Crystal; Space group; Case; measured; Method; Volume [Å³ per atom]
PbSe2O6; P21/c; -; -; GGA-PBEsol; 16.2
Ni2Al3; I4/mmm; -; -; MACE-MPA-0 (machine-learned potential); 12.7
In4SbBi3; P-43m; -; -; r²SCAN+D3(BJ)+SOC; 37.3
SnGeO4; I41md; -; -; r²SCAN; 10.7
Ca2GaSi (calcium gallium silicide); Amm2; -; -; GGA-PBEsol; 24.3
cubic CaGeO3 perovskite; -; -; CaGeO3 (Pnma): volume = 10.32 Å³/atom (diffraction); GGA-PBEsol; 10.5
MgHg2ZnS4 (magnesium mercury zinc sulfide); I-42m; -; -; GGA-PBEsol; 23.0
Y-Cu-Ag-Sn compound Y2CuAgSn; Amm2; at a pressure of 6 GPa; -; PET-OMAD-S (machine-learned potential); 20.1